We ran MACE-MPA-0 (machine-learned potential) on Ir2 Y3 Zn1 (P4/mmm) (remark: without LO-TO splitting) and found that its highest zone-center phonon frequency is 188 cm-1. When Au (Fm-3m) ((111) plane strained biaxially by -1.5%) is calculated with HSE06, the volume is 17.4 Å³/atom. In experiments on unstrained Au (Fm-3m), the volume is 16.96 Å³/atom (diffraction). We ran r²SCAN on O4 Sc2 Sr1 (Cmcm) and found that its static dielectric constant is 20.8. We ran PET-OMat-S (machine-learned potential) on Pb1 Se4 Sn3 (Cmmm) and found that its formation energy is -0.47 eV/atom. When Ga3Al4Sb7 (R3m) is calculated with r²SCAN, the volume is 29.2 Å³/atom. When Bi1 Mg1 O3 (R-3) ((10-10) plane strained biaxially by +2%) is calculated with HSE06 (remark: without LO-TO splitting), the highest zone-center phonon frequency is 595 cm-1. When Ag2 Al2 La1 (I4/mmm) is calculated with r²SCAN, the lowest optical phonon at the zone centre (negative if imaginary) is 62.72 cm⁻¹. We ran LAK on Ge1 Nb1 Ni1 (P4/nmm) and found that its formation energy is -0.45 eV/atom. When As2 O3 (P-421c) is calculated with mTASK, the theoretical band gap is 4.77 eV. In the lab, As2 O3 (phase not stated) shows a band gap of 4.0 eV (approximate value). When B1 Bi1 S4 Sr1 (C2/m) ((100) plane strained biaxially by +1.2%) is calculated with MACE-MPA-0 (machine-learned potential), the energy relative to the unstrained cell is 1.311 meV/atom and the mean in-plane stress, positive in tension is 0.708 GPa. When Rb2K3NaF6 (C2) is calculated with PBEsol, the highest zone-centre vibration of the computed cell is 330.3 cm⁻¹. We ran r²SCAN on Ir1 Ru1 (Pmmn) and found that its volume is 13.9 Å³/atom.